Simulation summary

[PBE0] ordered Ge₀.₅Sn₀.₅O₂ (Cmmm): computed smallest direct gap = 3.189 eV
[DFT (PBEsol)] TaNO (C2/m), ε_[100] = +0.8%, uniaxial (remark: doubtful): mean electron effective mass = 0.82 m_e
[DFT (r2SCAN)] Cd3SSeTe (P3m1): formation energy = -0.67 eV/atom
[DFT (PBEsol)] ZrSiC₂ (P6₃mc): volume = 13.1 Å³/atom
[revPBE] SiIn (Fm3̄m): density of states at the Fermi level = 0.532 states/eV per atom, mean Fermi velocity = 11.77 10⁵ m/s
[EAM (force field)] Fe₂PtPd₃Ni₂ (Amm2), +3.6% [010] uniaxial strain, lateral dimensions fixed: energy relative to the unstrained cell = 10.54 meV/atom, uniaxial stress, positive in tension = 7.041 GPa
[DFT (PBEsol)] Hf₃Zr₂CN₄ (Immm), (001) biaxial strain, ε = +3.6%: longest distance from Zr to its first shell of neighbours = 2.350 Å, strain normal to the (001) plane = -2.093 %
[PET-OMAD-S (machine-learned potential)] MoB (I41/amd), -1.6% biaxial strain in the (001) plane: energy relative to the unstrained cell = 8.695 meV/atom, mean in-plane stress, positive in tension = -8.767 GPa
[GFN1-xTB (tight binding)] Si₂CGe (Pmn2₁), (001) biaxial strain, ε = -0.75%: density of states within about 0.2 eV of the Fermi level = 0.066 states/eV per atom, energy relative to the unstrained cell = 1.093 meV/atom, mean in-plane stress, positive in tension = -1.404 GPa
[DFT (r2SCAN)] Cd₂MgSSe₂ (I4̄m2): elastic Debye temperature = 214.0 K
[DFT (PBE)] NbWTi2O8 (Cm): density of states within about 0.4 eV of the Fermi level = 0.166 states/eV per atom
[SevenNet-l3i5 (machine-learned potential)] cubic perovskite KNiF₃ (Pm3̄m), (001) biaxial strain, ε = +1.5%: highest zone-centre vibration of the computed cell = 469.2 cm⁻¹, energy relative to the unstrained cell = 2.794 meV/atom, mean in-plane stress, positive in tension = 2.147 GPa
[HSE06@PBE] ZnS (P63/mmc): computed band gap = 1.34 eV; vs measured: ZnS (phase not stated): band gap 3.6 eV (bulk)
[GLLB-SC] ordered GeSe₀.₅Te₀.₅, freestanding sheet: hole mass (harmonic mean over directions) = 0.172 m_e
[DFT (LDA)] Ga₃PAsSb (P3m1), (0001) biaxial strain, ε = -1.5%: volume = 22.6 Å³/atom
[DFT (LDA)] LuTaO₄ (Pc): transverse speed of sound in a polycrystal = 2.714 km/s, elastic Debye temperature = 399.1 K
[DFT (PBEsol)] HfSe₂, freestanding sheet: ionization energy = 5.47 eV
[AM05] Ba₂TiPbO₆ (P4/mmm): mean electron effective mass = 0.29 m_e
[PBEsol0] Cs2Pb2Cl3IBr2 (Pmm2), -1% biaxial strain in the (001) plane: computed smallest direct gap = 3.008 eV
[DFT (PBE)] ordered Hf₀.₅Zr₀.₅O₂ (I4₁/a): computed smallest direct gap = 4.406 eV
[PBE+D3(BJ)] I-AuBr (I41/amd): volume = 28.1 Å³/atom; vs measured: volume 27.85 Å³/atom (diffraction)
[hybrid DFT (HSE06)] BVO₄ (I4̄), P = 4 GPa: computed band gap = 4.46 eV
[DFT (PBE)] TiNbC₂ (R3̄m): density = 6.373 g/cm³, mean distance to the nearest neighbour = 2.198 Å, lattice constant a = 3.122 Å, lattice constant c = 15.26 Å, mean distance from the Ti site to its 6 nearest neighbours = 2.190 Å
[rVV10] Ge2Au2Te5 (P-3m1), P-3m1 order with 14% unlike pairs: density = 7.757 g/cm³, mean distance to the nearest neighbour = 2.858 Å, lattice constant a = 4.194 Å, lattice constant c = 33.08 Å
[PBE+U] Ba₃Sr₂Mn₅O₁₅ (P3̄m1): largest spin moment on one atom = 3.100 μB
[GW (G0W0 from PBEsol)] MgZnSn₂O₆ (R3), at the lattice parameters of MgZnGe₂O₆: computed smallest direct gap = 5.164 eV
[DFT (PBE)] Mg₄ZnS₂Te₃ (R3m): formation energy = -0.95 eV/atom
[DFT (PBEsol)] FeCoPt (C2/m), (100) biaxial strain, ε = +2%: lattice constant a = 8.524 Å, lattice constant b = 2.694 Å, lattice constant c = 7.461 Å, density = 13.31 g/cm³, mean distance to the nearest neighbour = 2.554 Å, shortest distance from Fe to its first shell of neighbours = 2.542 Å
[PET-OMat-S (machine-learned potential)] hexagonal close-packed Rh, P = 4.5 GPa (remark: without LO-TO splitting): highest zone-center phonon frequency = 245 cm-1
[PET-MAD-S 1.6 (machine-learned potential)] ordered Si₀.₅Ge₀.₅ (Pmm2), +3% biaxial (001) strain at constant perpendicular cell length: lowest optical phonon at the zone centre (negative if imaginary) = 74.48 cm⁻¹
[CHGNet 0.3.0 (machine-learned potential)] SrHfO₃ (Imma): volume = 13.9 Å³/atom
[revPBE] B2 W₀.₅Mo₀.₅, starting from the CsCl-type structure: volume = 16.2 Å³/atom